Crystal & Symmetry & System & experimental value & Theory & Remark & Result \\
\hline
Sr2FeMoO6 & I4/m & - & - & r²SCAN & - & mean density of states in a window of roughly ±0.4 eV centred on E$_F$ 0.175 states/eV per atom; electron spin polarization in an energy window around E$_F$ -99.01 %; largest local magnetic moment (spin contribution) 3.855 Bohr magnetons \\
ZnTa2O6 & P42/mnm & C substituting for O (site 1 of 2), 8.33% C & - & r²SCAN & - & total magnetic moment per cell 2 Bohr magnetons \\
C1 Mg1 Ti2 & R3m & (11$\bar{2}$0) slab, slab thickness = 9.2 Å & - & HSE06 & doubtful: it includes the strain energy of another functional's geometry & γ$_{surf}$ 2.17 J m⁻² \\
Mg1 Pb1 Se2 & C2/m & (100) slab, slab thickness = 16.2 Å & - & HSE12 & - & E$_{vac}$ − E$_{VBM}$ 4.81 eV \\
Al1 Ba1 Cu2 & R$\bar{3}$m & (11$\bar{2}$0) slab, slab thickness = 12.8 Å & - & r2SCAN+SOC & - & E$_{vac}$ − E$_F$ 2.93 eV \\
C2 N4 Ta3 W3 & P3m1 & $\mathrm{V_{C}}^{×}$ defect (next to 6 W), 48-atom cell, chemical potentials of the pure elements & - & PET-OMat-S (machine-learned potential) & - & energy of formation 1.74 eV \\
cubic barium tin oxide & - & - & shear modulus = 99.9 GPa (cubic, ceramic, 298 K, about 95% dense), Young's modulus = 244 GPa (cubic, ceramic, 298 K, about 95% dense), Poisson's ratio = 0.22 (cubic, ceramic, 298 K, about 95% dense, derived from measured E and G), longitudinal speed of sound = 6.373 km/s (polycrystal, 95% dense, ultrasonic pulse-echo), transverse speed of sound = 3.82 km/s (polycrystal, 95% dense, 295 K, ultrasonic pulse-echo), Debye temperature = 522 K (ceramic, from elastic constants, 95% dense, ultrasonic pulse-echo) & PBEsol & doubtful: two programs disagree under PBEsol & shear modulus (VRH average) 97.05 GPa; modulus of elasticity (Hill average) 240.0 GPa; Poisson's ratio ν$_H$ in the Hill approximation 0.236; longitudinal acoustic velocity (polycrystalline average) 6.251 km/s; polycrystalline shear wave velocity 3.673 km/s; Debye temperature from elastic wave velocities 502.5 K \\
NbV4Fe5 & P4/mmm & (110) surface, 4.0 Å film & - & WC & doubtful & mean density of states in a window of roughly ±0.2 eV centred on E$_F$ 0.992 states/eV per atom; electron spin polarization in an energy window around E$_F$ -17.71 %; largest local magnetic moment (spin contribution) 1.311 Bohr magnetons \\
Cd2 Hg3 Te7 Zn2 & P1 & $\mathrm{Li_{Hg}}$ defect (site 3 of 3), substituted fraction x = 1/6 & - & r2SCAN+D4 & doubtful: it includes the strain energy of another functional's geometry & substitution energy -0.94 eV \\
Cr1 Ir1 & P4/mmm & (101) slab, slab thickness = 10.7 Å & - & r²SCAN & doubtful & E$_{vac}$ − E$_F$ 4.74 eV \\
WSe2 & P-6m2 & - & WSe2 (P-6m2): optical gap = 1.65 eV (film, 1 layer, A exciton absorption peak) & r²SCAN & - & calculated largest gap near E$_F$ 1.206 eV; calculated energy gap between occupied and unoccupied states 1.206 eV \\
PbPo & Fm-3m & (110) surface, 7.0 Å film & - & TASK & - & CBM depth below vacuum 4.04 eV \\
Hf1 In6 Ti5 & Immm & $\mathrm{V_{In}}^{×}$ defect (next to 1 Hf, 4 In and 7 Ti), 36-atom cell, chemical potentials of the pure elements & - & SevenNet-0 (machine-learned potential) & - & energy of formation 1.87 eV \\
B6 Fe2 U1 & Immm & $\mathrm{V_{Fe}}^{×}$ defect, 27-atom cell, chemical potentials of the pure elements & - & PBEsol & - & energy of formation 2.64 eV \\
Au1 Cu1 Ge2 La1 & I$\bar{4}$m2 & - & - & vdW-DF-cx & - & mean density of states in a window of roughly ±0.4 eV centred on E$_F$ 0.273 states/eV per atom \\
Ca1 La1 Zn1 & I4mm & $\mathrm{Ca_{Zn}}^{×}$ defect, 27-atom cell, chemical potentials of the pure elements & - & optB88-vdW & doubtful: it includes the strain energy of another functional's geometry & energy of formation 1.15 eV \\